Calculated properties

Within DFT-HSE06, Eu1 In1 Zn1 in Imm2 ((001) in-plane biaxial strain of +1.6%) is found to have a volume of 27.0 Å³/atom. Ga1 In1 La3 Pt3 Sn1 in Pm ((100) in-plane biaxial strain of -4.5%) was studied in DFT-HSE06, where its volume equals 22.1 Å³/atom. Within DFT-r2SCAN, Pb3SnS4 in Cmmm is found to have a volume of 26.2 Å³/atom. Within DFT (LDA), As1 C2 Hf4 S1 in P-6m2 is found to have a volume of 14.6 Å³/atom. Ta4Nb5 in P-3m1 was studied in SG4, where its volume equals 17.6 Å³/atom. Within DFT-r2SCAN, Cd2Ga2Sn3 in P-1 (P-1 order with 50% unlike pairs) is found to have a volume of 24.3 Å³/atom. Within DFT-PBEsol, VN4 in P-1 (remark: not the ground state) is found to have a volume of 8.0 Å³/atom. Within DFT-PBEsol, Ag5 Ni3 in Cmmm (FM spin arrangement) is found to have a volume of 14.3 Å³/atom. Within DFT (LDA), wurtzite AlP in P63mc is found to have a volume of 20.2 Å³/atom. Mg4 O5 Sr1 in C2/m ((001) in-plane biaxial strain of +1.5%) was studied in DFT-PBEsol, where its volume equals 11.2 Å³/atom. Measurements on unstrained BaCu2Se2 (Pnma) find a volume of 21.78 Å³/atom (diffraction). BaCu2Se2 in Pnma (-1.5% biaxial strain in the (001) plane) was studied in DFT (LDA), where its volume equals 19.9 Å³/atom. C6 Ti1 Zr5 in C2/m was studied in PET-MAD-S 1.6 (machine-learned potential), where its volume equals 12.7 Å³/atom. Within vdW-DF, Sc2S2Se in R3m is found to have a volume of 24.0 Å³/atom. Within SevenNet-l3i5 (machine-learned potential), Mg3 Pt12 W1 in P4/mmm is found to have a volume of 15.6 Å³/atom. Ce2 Cl1 N1 O1 in P2/m was studied in PET-OMat-S (machine-learned potential), where its volume equals 19.8 Å³/atom. La1 Na1 O6 Zr2 in R3 ([1-100] axis strained uniaxially by -1.5%) was studied in DFT-r2SCAN, where its volume equals 13.5 Å³/atom. Nb3TiSi2Sn2 in P3m1 was studied in DFT-PBEsol, where its volume equals 18.6 Å³/atom. V6Cu3Ag in Amm2 was studied in DFT-r2SCAN, where its volume equals 13.2 Å³/atom. Pt1 Y2 in Pnma ((100) in-plane biaxial strain of -1%) was studied in DFT-r2SCAN, where its volume equals 25.0 Å³/atom. Al1 Ga1 In1 Te4 in P-421m (P-4-ordered, unlike-pair fraction 33%) was studied in DFT-PBEsol, where its volume equals 32.5 Å³/atom. When unstrained CoPt3 (Pm-3m) is measured, the volume is 14.06 Å³/atom (diffraction). L12 CoPt3 ((110) in-plane biaxial strain of -1%) was studied in DFT-PBEsol, where its volume equals 13.9 Å³/atom. Within PET-OMat-S (machine-learned potential), Sn3HgZn3S7 in R3m is found to have a volume of 26.6 Å³/atom. Ga1 Mn6 Si5 Zr1 in P-6m2 was studied in DFT-PBEsol, where its volume equals 12.6 Å³/atom. Within DFT (LDA), Hg1 Mg2 S3 in P3m1 is found to have a volume of 22.8 Å³/atom. Within AM05, Al2 C1 Cd1 in P63/mmc is found to have a volume of 14.3 Å³/atom. Within DFT-PBEsol, ordered Mo0.5W0.5Si2 in P4/nmm is found to have a volume of 13.3 Å³/atom. Ag1 As1 In2 Se2 in I-4m2 was studied in MS0, where its volume equals 28.3 Å³/atom. Within SevenNet-0 (machine-learned potential), Ca1 O12 V7 in Im-3 is found to have a volume of 10.9 Å³/atom. ordered Zr0.5Ti0.5Ag4 in C2/m was studied in DFT-PBEsol, where its volume equals 17.0 Å³/atom. Co1 Ni1 Sc2 Zn2 in Pmna was studied in DFT-PBEsol, where its volume equals 14.4 Å³/atom. Within MS-B86bl, As1 Ga6 P2 Sb3 in P3m1 is found to have a volume of 25.3 Å³/atom. Within OFR2, Co1 Fe2 Si1 in Fm-3m is found to have a volume of 10.6 Å³/atom.